{"formula": "AuCu₂Sn", "sg": "I4̄m2", "xc": "r2SCAN", "formation energy from the elements [eV atom⁻¹]": 0.05}
{"formula": "SnAsS3", "sg": "R-3", "xc": "r²SCAN+rVV10", "cell volume per atom [A^3/atom]": 25.5}
{"formula": "K₂SnMg₂Te₄", "sg": "C2/m", "xc": "PBEsol", "remark": "without LO-TO splitting", "ω_max(Γ) [cm⁻¹]": 291}
{"formula": "CdGa₄As₄Te", "sg": "R3m", "xc": "r2SCAN", "lowest optical-branch frequency at the BZ center (negative for an imaginary mode) [cm⁻¹]": 27.00}
{"formula": "Al₄InP₃Se₃", "sg": "Pmm2", "xc": "SCAN+rVV10", "formation energy from the elements [eV atom⁻¹]": -0.76}
{"formula": "AuAgIn3Sn", "sg": "Pmm2", "xc": "HISS", "density of electronic states g(E) within roughly 0.2 eV on either side of the Fermi level [states/eV per atom]": 0.271}
{"formula": "hexagonal gallium(III) nitride", "case": "biaxially strained by +2% in the (112̄0) plane", "experiment": "GaN (P63mc): thermal conductivity = 2 W/(cm K) (single crystal, 1e+18 carriers per cm³, in the basal plane, 298 K, n-type, laser flash), thermal conductivity = 2 W/(cm K) (single crystal, 1e+18 carriers per cm³, along c, 298 K, n-type, laser flash); unstrained GaN (P63mc): electronic permittivity = 5.47 (from refractive index squared); unstrained GaN (wurtzite, P63mc): thermal conductivity = 2 W/(cm K), or 200 W/(m K)", "xc": "PBEsol", "lowest optical-branch frequency at the BZ center (negative for an imaginary mode) [cm⁻¹]": 135.6, "mean electronic dielectric constant ε_∞": 6.106, "lattice thermal conductivity (κ_xx + κ_yy + κ_zz)/3 at room temperature [W m⁻¹ K⁻¹]": 175.6, "in-plane (⊥ c) lattice thermal conductivity at room temperature [W m⁻¹ K⁻¹]": 178.9, "c-axis lattice thermal conductivity at room temperature [W m⁻¹ K⁻¹]": 168.9, "average lattice thermal conductivity of the isotopically pure crystal at room temperature [W m⁻¹ K⁻¹]": 234.4}
{"formula": "β-CuCNS", "sg": "P6₃mc", "case": "biaxially strained by +1% in the (101̄0) plane", "experiment": "unstrained CuCNS (P63mc): band gap = 3.6 eV", "xc": "HSE06", "calculated band-gap energy [eV]": 3.23}
{"formula": "InAs (indium(III) arsenide)", "sg": "I4/m", "experiment": "InAs (F-43m): volume = 27.79 Å³/atom (diffraction)", "xc": "PBEsol", "cell volume per atom [A^3/atom]": 22.9}
{"formula": "In₇N₃As₃Sb", "sg": "Imm2", "case": "-1.6% uniaxial deformation along [001]", "xc": "HSE06", "calculated band-gap energy [eV]": 0.00}
{"formula": "Sc₂Au₃Ag", "sg": "P4mm", "xc": "PET-OMat-S (machine-learned potential)", "arithmetic mean of the Voigt and Reuss shear moduli [GPa]": 45.96, "Young's modulus (Voigt–Reuss–Hill average) [GPa]": 120.8, "C11 [GPa]": 133.7, "C12 [GPa]": 97.45, "C13 [GPa]": 77.51, "C33 [GPa]": 208.4}
{"formula": "GaScIn₂N₄", "sg": "Cmmm", "xc": "r2SCAN", "formation energy from the elements [eV atom⁻¹]": -0.47}
{"formula": "EuLa₂O₄I", "sg": "P4/mmm", "xc": "HSE06", "max. atomic spin moment m_s [μB]": 6.014}
{"formula": "ScPdCoIn", "sg": "F-43m", "xc": "r2SCAN", "ρ_calc [g/cm3]": 8.162, "average nearest-neighbor distance ⟨d_NN⟩ [Å]": 2.780, "lattice constant a [Å]": 6.420, "average distance from the Pd site to its 8 nearest neighbors [Å]": 2.780}
{"formula": "MgTiO3", "sg": "Cmcm", "xc": "MACE-MPA-0+D3(BJ) (machine-learned potential)", "lowest optical-branch frequency at the BZ center (negative for an imaginary mode) [cm⁻¹]": -64.72}
{"formula": "La₂C", "sg": "P4/mmm", "xc": "SevenNet-0 (machine-learned potential)", "arithmetic mean of the Voigt and Reuss shear moduli [GPa]": 25.57, "Young's modulus (Voigt–Reuss–Hill average) [GPa]": 67.01, "C11 [GPa]": 97.48, "C12 [GPa]": 48.51, "C13 [GPa]": 25.01, "C33 [GPa]": 139.4}